DFT results

When IrRhAgGa [F4̄3m] is calculated with optB86b-vdW, the formation energy is 0.0 eV/atom. When ordered Mg₀.₅Zn₀.₅BeSeS [P2] is calculated with PBEsol+U, the εs is 8. We ran LDA on PtSi₂ [Pnnm] and found that its near-Fermi-level density of states (DOS, window half-width ≈ 0.2 eV) is 0.328 states/eV per atom. When Rb₂SBr₆ [Fm3̄m] is calculated with PBEsol, the bulk modulus K is 14 GPa. When Cs2RbRhCl6 [Fm-3m] (+4.5% shear strain between [110] and [001]) is calculated with GLLB-SC, the calculated bandgap energy is 3.4 eV. When Cu₃AlNi₂ [P3m1] (lattice parameters set to Ru₃AlNi₂ values) is calculated with r2SCAN, the near-Fermi-level density of states (DOS, window half-width ≈ 0.2 eV) is 0.608 states/eV per atom, the spin polarisation near the Fermi level is -35.46 % and the largest single-site spin moment (m_max) is 0.884 μB. When InGaS₃ [Cmc2₁] is calculated with r2SCAN+D3(BJ), the maximum distance from S to its first-shell neighbors is 2.675 Å. We ran PET-OMat-S (machine-learned potential) on Ti3Pt4 [I4/mmm] (on the lattice of Ti3Cu4) and found that its lowest optical phonon frequency at Γ (imaginary shown as negative) is 77.99 1/cm. We ran MACE-MPA-0 (machine-learned potential) on Ru3ZnSi2 [P4/mmm] and found that its V/N is 13 Å3/atom. When Cs2Hg3Zr2S8 [P-1] is calculated with PBEsol, the calculated lowest direct bandgap is 2.089 eV. When LuInSi2O7 [C2] is calculated with r2SCAN, the V/N is 12 Å3/atom. When PdPt₅Ag₂ [Immm] (-0.8% [001] uniaxial strain) is calculated with PBEsol, the lowest optical phonon frequency at Γ (imaginary shown as negative) is 82.97 1/cm. We ran PET-OMAD-S (machine-learned potential) on Mg₂BeP₂ [P3m1] and found that its lowest optical phonon frequency at Γ (imaginary shown as negative) is 102.3 1/cm. When K₃TeH [Pm3̄m] is calculated with RS-DDH, the calculated bandgap energy is 4.6 eV. When Cu₃PSe₄ [P4̄3m] is calculated with PET-OMat-S (machine-learned potential), the bulk modulus K is 65 GPa. When Na4ZnAs2 [R-3m] (-2.4% biaxial strain in the (0001) plane, other dimensions held) is calculated with PBEsol, the lowest optical phonon frequency at Γ (imaginary shown as negative) is 37.69 1/cm. When GaAlBN3 [Imm2] is calculated with PBEsol, the bulk modulus K is 237 GPa. We ran HSE06 on TiNi₂Al₃ [P4/mmm] and found that its near-Fermi-level density of states (DOS, window half-width ≈ 0.4 eV) is 0.378 states/eV per atom. We ran r2SCAN on Ti₂ZnGe₃ [Amm2] (under biaxial strain of -1% in the (100) plane) and found that its lattice parameter along the a axis is 3.694 Å, its lattice parameter b is 3.634 Å, its c-axis lattice parameter is 13.83 Å, its D_calc is 6.780 g/cm³, its mean nearest-neighbour distance is 2.609 Å and its shortest Ti–neighbor distance in the first coordination shell is 2.614 Å. We ran r2SCAN+D4 on Ga₄AlAs₃N₂ [C2] and found that its directionally averaged hole effective mass (harmonic mean) is 0.881 m_e. We ran EAM (force field) on Pt3Ag2Cu [P-3m1] (-2% uniaxial strain along [11-20]) and found that its strain-induced change in total energy is 3.697 meV atom⁻¹ and its stress along the uniaxial loading direction (positive for tension) is -4.137 GPa. When NaGaSeTe [I212121] is calculated with PBEsol, the transverse acoustic velocity vT in polycrystalline form is 1.216 km s⁻¹ and the Debye temperature (elastic) is 132.8 K. When HgSnBiSb [I2₁2₁2₁] is calculated with LDA, the formation energy is 0.1 eV/atom. When Ti₄Co₇Ni [P2/m] (at 10 GPa) is calculated with HSE06, the near-Fermi-level density of states (DOS, window half-width ≈ 0.4 eV) is 0.854 states/eV per atom. When TiMo₅IrAg [Pmm2] is calculated with PBEsol, the lattice parameter along the a axis is 4.964 Å, the lattice parameter b is 4.988 Å, the c-axis lattice parameter is 4.947 Å, the D_calc is 11.22 g/cm³ and the mean nearest-neighbour distance is 2.505 Å. We ran HSE06 on KLu2FeO6 [R-3] and found that its V/N is 14 Å3/atom. We ran r2SCAN+SOC on Ca₄Fe [Pm3̄m] and found that its magnetic moment is 0.5 μB per atom. Experimentally, CuC2N2S2 (triclinic chain structure, P-1) has a band gap of 1.3 eV (powder, diffuse reflectance). We ran HSE06 on CuC₂N₂S₂ [C2/m] (remark: doubtful) and found that its calculated bandgap energy is 1.2 eV. When NaLiCdO₂ [C2/m] (under biaxial strain of +1.5% in the (001) plane) is calculated with evGW0@r2SCAN, the calculated bandgap energy is 2.7 eV. We ran r2SCAN on Au₂CdHfSe₂Te₂ [Fmm2] and found that its electron effective mass is 0.50 m_e. Experiment gives unstrained HgSe (F-43m) a band gap of 0.0 eV (zero-gap material). When HgSe [Pnma] (-2.25% equibiaxial strain in (100), other strain components zero) is calculated with r2SCAN+D3(BJ), the calculated lowest direct bandgap is 0.352 eV. When Ga3P2As [Pmn21] is calculated with HSE06, the calculated bandgap energy is 2.0 eV.